compound; space group; system; theory; remark; result; experimental value
orthorhombic Ag₂CuAl₂; Immm, no. 71; (010) facet, film thickness 3.9 Å; PBEsol; -; density of states within about 0.2 eV of the Fermi energy 0.527 states/eV per atom; -
boron nitride (BN); -; sheet; PBEsol; -; computed band gap 4.65 eV; -
trigonal PtSeTe; P3m1, no. 156; -; LDA; -; density of states within about 0.4 eV of the Fermi energy 0.336 states/eV per atom; -
monoclinic TaWSe₄; C2/m, no. 12; sheet, 1 layer thick; LDA; -; computed band gap 0.00 eV; -
B20 MnSi; P213; (001) surface, 9.0 Å film; PBE; -; work function Φ 4.24 eV; -
monoclinic Al₆AsP₂Sb₃; Cm, no. 8; -; PBE; -; hole conductivity effective mass (directional harmonic mean) 0.223 m_e; -
MnPS3; C2/m; sheet, 2 layers; optB88-vdW; not the ground state; net spin moment 1.00 μ_B/atom; -
monoclinic Bi₂Sb₂SeTe₅; C2/m, no. 12; sheet, 2 ML; PBE+D3(BJ); -; ionization energy 4.83 eV; -
monoclinic GeSiO₄; P2₁, no. 4; -; PBEsol; -; mean atomic volume 14.8 Å³ per atom; -
trigonal In₂AlN₃; P3m1, no. 156; neutral point defect Fᵢ, 36-site supercell, all Δμ = 0 relative to the elemental phases; PBEsol; doubtful: it includes the strain energy of another functional's geometry; E_f -1.44 eV; -
hexagonal SrCuP; P6₃/mmc, no. 194; (11-20) facet, film thickness 8.3 Å; PBE; -; surface energy 0.86 J/m2; -
tetragonal ScGe₂NbO₈; I-4, no. 82; neutral point defect V(Ge) (site 1 of 2), periodic cell with 24 atoms; PBE; -; "cell spin magnetic moment 4 μ_B; maximum site-projected spin moment 0.572 μ_B"; -
4H-tin(IV) sulfide; -; -; HSEsol; -; computed band gap 1.83 eV; band gap = 2.22 eV (4-layer polytype, optical absorption)
CsI; Fm-3m; (001) surface, 15.3 Å film; PBEsol; -; ionization energy 5.48 eV; CsI (Pm-3m): ionisation energy = 6.45 eV (photoelectric threshold)
orthorhombic InGa₂AlSb₄; Pmm2, no. 25; point defect Hg(Al), -1.6% (001) epitaxial strain ({001} in tetragonal indexing), dopant fraction 1/4; r2SCAN; -; "computed largest eigenvalue gap in the neighborhood of the Fermi level 0.431 eV; computed energy of the lowest unoccupied state relative to the highest occupied state 0.000 eV"; -
SnGe7Si4; P3m1; -; PET-MAD-S 1.6 (machine-learned potential); -; B_0 68 GPa; -